Computed values

Q: What does GGA-PBE give for Al3 Ni2 Sc3 [#189]?
A: The magnetization M is 0.00 μ_B/atom.

Task: estimate the HSE result for Ba3 Ga1 Sb3 [#62].
Answer: calculated smallest direct gap 0.83 eV

Task: estimate the HSE result for Ca1 F6 Mg2 [#162].
Answer: calculated smallest direct gap 9.64 eV

Task: estimate the r²SCAN result for F8 Re1 Ti1 [#65].
Answer: cell volume per atom 12.2 Å^3/atom

Task: estimate the r²SCAN result for Mn2 S3 Se1 Sn1 [#38].
Answer: density ρ 4.62 g/cm^3, ΔE vs. competing phases 37 meV/atom and cohesive energy (E_coh) 3.82 eV atom⁻¹

Task: estimate the GGA-PBE result for trigonal yttrium oxide fluoride.
Answer: calculated band gap Eg 4.98 eV
Experimentally, it has a band gap of 7.2 eV (powder).

Task: estimate the GGA-PBE result for Ti3Al (trititanium aluminide) [#139].
Answer: ΔHf -0.25 eV atom⁻¹
When Ti3Al (P63/mmc) is measured, the formation enthalpy is -0.2602 eV/atom (300 K).

Q: What does r²SCAN give for Bi1 K1 Pt1 [#11] (NM calculation)?
A: The density ρ is 7.86 g/cm^3, the cohesive energy (E_coh) is 3.32 eV atom⁻¹ and the Fermi-level density of states is 0.46 per eV per atom.

Q: What does r²SCAN+D4 give for Hf1 Mo1 O7 Se1 [#1]?
A: The cell volume per atom is 16.2 Å^3/atom.

Task: estimate the HSE result for KLuHgF6 [Imm2].
Answer: calculated smallest direct gap 5.04 eV

Q: What does GGA-PBE give for SrZn2As2 [P-3m1]?
A: The ΔHf is -0.67 eV atom⁻¹.

Task: estimate the optB86b-vdW result for Ag2 Pa1 [#166].
Answer: magnetization M 0.00 μ_B/atom